Calculated properties

Calculations on InGaN2 (P3m1) with LDA yield a lattice constant a of 3.320 Å, a cell length c of 5.451 Å, a density of 6.784 g/cm³, a mean NN distance of 1.976 Å and a Ga–neighbour distance averaged over the 4 closest atoms of 1.980 Å. With PBEsol, we obtain for TaV2 (I41/amd) (under -1.5% of biaxial strain in the (001) plane) a lattice constant a of 4.908 Å and a cell length c of 7.217 Å. Calculations on antifluorite Rb2S (Fm-3m) with r2SCAN yield a lattice constant a of 7.773 Å, a density of 2.870 g/cm³, a mean NN distance of 3.366 Å and a shortest interatomic distance d_min of 3.366 Å. Measurements on Rb2S (Fm-3m) find a = 7.65 Å and a density of 2.91 g/cm³ (293 K). With PBE, we obtain for PdPt3 (Pm-3m) a lattice constant a of 3.958 Å, a density of 18.52 g/cm³, a mean NN distance of 2.799 Å and a shortest interatomic distance d_min of 2.799 Å.